{"formula": "cobalt ferrite", "sg": "Fd-3m", "xc": "DFT (PBEsol)", "lattice constant a [Å]": 8.017, "density [g/cm³]": 6.050, "mean distance to the nearest neighbour [Å]": 1.896, "shortest distance from Co to its first shell of neighbours [Å]": 1.885, "longest distance from Co to its first shell of neighbours [Å]": 1.885, "experiment": "a = 8.39 Å (spinel), density = 5.29 g/cm³ (inverse spinel, 298 K, X-ray density)"}
{"formula": "Zr3Ti3C2N4", "sg": "Cm", "xc": "DFT (PBEsol)", "density of states within about 0.4 eV of the Fermi level [states/eV per atom]": 0.333}
{"formula": "dicobalt silicide", "sg": "P-62m", "xc": "DFT (PBEsol)", "volume [Å³/atom]": 11, "experiment": "Co2Si (Pnma): volume = 10.89 Å³/atom (diffraction)"}
{"formula": "Zn2SSe", "sg": "P-4m2", "case": "+1% biaxial strain in the (001) plane", "xc": "DFT (PBE)", "strain normal to the (001) plane [%]": -1.144}